Computed values

According to rev-vdW-DF2, CrP2Se6 [R3] has an atomic volume of 24.0 Å³/atom.

According to vdW-DF-C09, NbMoNi3Al3 [Pmm2] has a N(E) within ~0.2 eV of EF of 0.860 states/eV per atom.

According to HSE06, RuPtAl2 [P4/mmm] (P4/mmm order with 67% unlike pairs) has a N(E) within ~0.4 eV of EF of 0.114 states/eV per atom.

At the PBEsol level, InAl4P4As [Imm2] shows a G_Hill of 40.79 GPa, a Hill-averaged Young's modulus of 104.6 GPa, a νH of 0.282, a HV (empirical estimate) of 6.159 GPa and an aggregate compressional wave velocity VP of 6.471 km s⁻¹.

At the PET-OMat-S+D3(BJ) (machine-learned potential) level, Al4SiO8 [C2/m] (-2.4% biaxial strain in the (001) plane) shows an atomic volume of 9.3 Å³/atom.

At the r2SCAN level, KTlAu2I4 [I222] (remark: doubtful: two programs disagree under PBEsol) shows a directional harmonic mean hole mass ⟨1/mh*⟩⁻¹ of 1.904 mₑ.

According to BEEF-vdW, CuAgB2Se4 [I-4] (+1.5% biaxial strain in the (001) plane, other dimensions held) has an E(ε) − E(0) of 4.202 meV per atom and an average in-plane stress (tensile positive) of 2.338 GPa.

At the HSE06 level, AgZn2GaS2Se2 [Cm] shows an atomic volume of 22.5 Å³/atom.

At the evGW0@r2SCAN level, B-Ta2O5 (+0.5% biaxial strain in the (001) plane) shows a calculated bandgap energy of 4.88 eV. Experiment gives unstrained Ta2O5 (Amm2) a band gap of 4.0 eV (powder, diffuse reflectance).

At the r2SCAN level, CrAlF6 [P4/mmm] (P4/mmm order with 67% unlike pairs) shows a maximum local spin moment of 2.506 μ_B and a relative energy vs. Fm-3m ordering of 10.23 meV per atom.

According to MVS, Mg2SnO4 [C2/m] (-0.75% uniaxial strain along [100]) has an average electron effective mass of 0.33 mₑ.

At the r2SCANh level, Mg4Sn3S7 [Imm2] (at 0.5 GPa) shows a calculated smallest direct gap of 1.207 eV.

At the PET-OMat-S (machine-learned potential) level, Mo5WRu4 [P4/mmm] shows a lowest zone-centre optic mode frequency (negative when imaginary) of -53.41 1/cm.

At the HSE06 level, CdGeAl2O5 [P3m1] shows a calculated bandgap energy of 2.28 eV.

According to rev-vdW-DF2, Cd2SnCuSe4 [Imm2] has an E_f of -0.15 eV atom⁻¹.

At the r2SCAN+D3(BJ) level, C8H6S2 [P21/c] (remark: doubtful: the k-points may have missed a band edge, or a crossing of bands) shows an average electron effective mass of 2.86 mₑ.

According to LAK, Sr2LuFeO6 [Fm-3m] has an atomic volume of 13.0 Å³/atom.

At the PBEsol level, Y4AsP2Sb [Imma] (Imma order with 62% unlike pairs) shows an atomic volume of 24.2 Å³/atom.

According to r2SCAN, L12 LaSn3 has an average Fermi velocity of 6.593 10⁵ m/s.

According to r2SCAN, Sn4H8N2S2 [C2/c] (+1% biaxial strain in the (001) plane) has a directional harmonic mean hole mass ⟨1/mh*⟩⁻¹ of 2.569 mₑ.

At the PBEsol level, Cr2Ir3Zn [P4/mmm] shows an E_f of -0.21 eV atom⁻¹.

At the SCAN level, Cu4Al2InBS8 [C2] shows an average electron effective mass of 0.25 mₑ.

According to PBEsol, NiAs-type IrSn [P63/mmc] (+1.5% biaxial strain in the (11-20) plane, other dimensions held) has a N(E) within ~0.2 eV of EF of 0.401 states/eV per atom, an average Fermi velocity of 7.633 10⁵ m/s, an E(ε) − E(0) of 9.652 meV per atom and an average in-plane stress (tensile positive) of 5.609 GPa.

At the PBEsol level, SnGeSc4Se8 [R3m] shows an optical absorption threshold at 10 per micron of 1.098 eV, a power reflection coefficient at 589 nm of 38.24 %, a 589 nm refractive index of 3.576, an optical constant k at λ = 589 nm of 1.490, a 193 nm refractive index of 1.145 and an optical constant k at λ = 193 nm of 1.824.

At the r2SCAN+D3(BJ) level, C10H24Cu2N4O8 [P-1] (at 8 GPa) (remark: not the ground state) shows a lattice parameter a of 5.601 Å, a lattice parameter c of 7.550 Å, a mass density of 2.345 g/cm^3, an average distance from each atom to its closest neighbor of 1.174 Å, a minimum distance from O to its nearest neighbors of 1.223 Å and a longest O bond length in the first coordination shell of 1.409 Å.

According to r2SCAN, CaCoGe [C2/m] (at 6 GPa) has a bulk modulus of 73 GPa.

According to SG4, Ni3CdAl2 [P4/mmm] has a N(E) within ~0.2 eV of EF of 0.478 states/eV per atom.

At the PBEsol level, ZnSc2SnO6 [R3] shows an atomic volume of 11.6 Å³/atom.

According to PBEsol, HfOS [P213] (+1.5% uniaxial strain along [001]) has a calculated bandgap energy of 2.70 eV.

According to PBEsol, URuGa5 [P4/mmm] (+1.2% shear strain between [110] and [001]) (remark: not the ground state) has an average distance from each atom to its closest neighbor of 2.630 Å, a minimum distance from U to its nearest neighbors of 2.922 Å and a longest U bond length in the first coordination shell of 3.334 Å.

According to PBEsol, Ra2LaOsO6 [Fm-3m] (+3% biaxial strain in the (001) plane) has a magnetic moment of 0.29 μ_B/atom.

According to EAM (force field), W8Pt [I4/mmm] has a bulk modulus of 284 GPa.